* Pt: DFT (PBE) stiffness matrix element C44 61.42 GPa, νH 0.400, polycrystalline P-wave velocity 3.938 km s⁻¹, transverse wave speed cT in a polycrystalline solid 1.609 km s⁻¹, Debye temperature from elastic constants 217.0 K [lab value: C44 = 73.4 GPa (single crystal, 300 K, inelastic X-ray scattering), Poisson's ratio = 0.39, longitudinal speed of sound = 3.96 km/s (298 K), transverse speed of sound = 1.67 km/s (polycrystal, 293 K), Debye temperature = 225 K]
* PtIn2 (space group Fm-3m): r2SCAN meta-GGA stiffness matrix element C44 32.93 GPa, νH 0.368, polycrystalline P-wave velocity 3.730 km s⁻¹, transverse wave speed cT in a polycrystalline solid 1.704 km s⁻¹, Debye temperature from elastic constants 204.2 K